DFT results

In experiments on K2NiP2 (Cmcm), the volume is 24.76 Å³/atom (diffraction). With r2SCAN, we obtain for K₂NiP₂ (Cmcm) a volume of 24.4 Å³ per atom.